First-principles data

Calculations on SrIF (P6$_{3}$/mmc, no. 194) with r²SCAN yield an atomic volume of 26.3 Å3/atom.

Calculations on Li$_{2}$(NH$_{3}$)CN$_{2}$ (P1, no. 1) with r2SCAN+rVV10 (remark: without LO-TO splitting) yield a maximum zone-center phonon frequency (no LO-TO splitting) of 3566 cm^-1.

Calculations on Ti$_{4}$AlN$_{5}$ (I4/mmm, no. 139) with r²SCAN yield a solar-weighted absorptance of a planar surface of 31 %, a plasmonic figure of merit −ε′/ε″ at 800 nm of 1.94, a reflectance (800 nm) of 86 %, a visible light transmittance of a film 10 nm thick of 68 %, a reflectance difference between polarizations at 800 nm of 16 points and an E$_{p}$,mid/E$_{p}$,max of the three principal plasma energies of 1.

Calculations on LiScZnP2 (P3m1) with r²SCAN (remark: without LO-TO splitting) yield a maximum zone-center phonon frequency (no LO-TO splitting) of 443 cm^-1.

With r²SCAN, we obtain for WSc$_{2}$O$_{6}$ (P$\bar{3}$1m, no. 162) a calculated minimum direct band gap of 2.81 eV.

Calculations on YCuOS (Cmme) with r2SCAN+D4 yield a crystallographic density D$_{x}$ of 5.20 g/cm^3.

With r2SCAN+rVV10, we obtain for ThRb$_{2}$F$_{6}$ (P$\bar{6}$2m, no. 189) a crystallographic density D$_{x}$ of 5.63 g/cm^3 and an E$_{coh}$ of 5.41 eV atom⁻¹.

With r²SCAN, we obtain for LuYO2Te (P4/nmm) a formation enthalpy of -3.20 eV atom⁻¹.

With r²SCAN, we obtain for MgY$_{2}$O$_{4}$ (Fd$\bar{3}$m, no. 227) a net magnetic moment μ of 0.00 μ_B/atom.

With HSE, we obtain for ordered Ga$_{0.8}$Al$_{0.2}$Sb$_{0.2}$P$_{0.8}$ (Cm, no. 8) a formation enthalpy of -0.47 eV atom⁻¹.

Calculations on Ba2Ti2SiO8 (Pna21) with r²SCAN yield an atomic volume of 15.5 Å3/atom.

With rev-vdW-DF2, we obtain for BiCaS$_{2}$I (C2/m, no. 12) a formation enthalpy of -1.17 eV atom⁻¹.

Experiment gives Cs2AgBiBr6 (Fm-3m) a highest zone-centre phonon of 175 cm⁻¹ (single crystal, Raman spectroscopy at 532 nm). With r2SCAN+rVV10, we obtain for Cs2AgBiBr6 (Fm-3m) (remark: without LO-TO splitting) a maximum zone-center phonon frequency (no LO-TO splitting) of 182 cm^-1.

With GGA-PBEsol, we obtain for Hf$_{2}$AcRbO$_{6}$ (Pmn2$_{1}$, no. 31) a net magnetic moment μ of 0.00 μ_B/atom.

In experiments on V2O5 (Pmmn), the static permittivity is 13.84. Calculations on V2O5 (P1) with r²SCAN yield a static dielectric constant of 47.8.

With r²SCAN, we obtain for AlCoFeTi (P4/nmm, no. 129) (remark: the magnetic order is undecided) a net magnetic moment μ of 0.00 μ_B/atom.